According to PBEsol, Hf3Zr2N5 [R-3m] (+3% uniaxial strain along [010]) has a density of states within about 0.2 eV of the Fermi level of 0.317 states/eV per atom. According to PET-MAD-S 1.6 (machine-learned potential), monoclinic NiPdSi2 [P21/m, #11] (+1.5% (001) biaxial strain, out-of-plane dimension fixed) has an energy relative to the unstrained cell of 6.503 meV/atom and a mean in-plane stress, positive in tension of 5.003 GPa. At the PBEsol level, monoclinic BrGeI2Rb [Cm, #8] (+2.4% [001] uniaxial strain) shows a lattice constant a of 8.470 Å, a lattice constant b of 8.246 Å, a lattice constant c of 5.677 Å, a density of 4.132 g/cm³, a mean distance to the nearest neighbour of 2.868 Å and a longest distance from Rb to its first shell of neighbours of 4.162 Å. At the LDA level, Ti2PdCu [Pmm2] (remark: doubtful: it includes the strain energy of another functional's geometry) shows a formation energy of -0.33 eV per atom. According to PBE+U, Ag8VO6 [P63cm] has a volume of 15.7 Å³ per atom. At the HSE06@PBE level, B3 aluminum phosphide (+3% (111) biaxial strain) shows a calculated smallest direct gap of 3.417 eV. As measured, unstrained AlP (F-43m) has a smallest direct gap of 3.6 eV (298 K). According to PET-OMat-S (machine-learned potential), trigonal Al2AsP [P3m1, #156] has a volume of 22.2 Å³ per atom. At the AM05 level, orthorhombic tellurium (Te) [Pbam, #55] (under 4 GPa) shows a volume of 29.5 Å³ per atom. When Te (P3121) at ambient pressure is measured, the volume is 33.94 Å³/atom (diffraction). At the PBE level, wurtzite mercury sulfide [P63mc, #186] (-3.6% [11-20] uniaxial strain) shows an energy relative to the unstrained cell of 4.813 meV/atom and a uniaxial stress, positive in tension of -1.556 GPa. According to PBE, monoclinic Bi2Cd2O7 [C2/m, #12] has a formation energy of -0.80 eV per atom. At the PBE+D3(BJ) level, hexagonal Se4TaW [P-6m2, #187] shows a lattice constant a of 3.353 Å, a lattice constant c of 12.70 Å, a density of 9.143 g/cm³ and a mean distance to the nearest neighbour of 2.565 Å. Measurements on W0.50Ta0.50Se2 (alloy, CdCl2 type, R-3m) find a density of 8.999 g/cm³ (powder, X-ray density). According to LDA, α-SnO [P4/nmm] (-3.6% biaxial strain in the (001) plane) has a density of states within about 0.2 eV of the Fermi level of 0.075 states/eV per atom.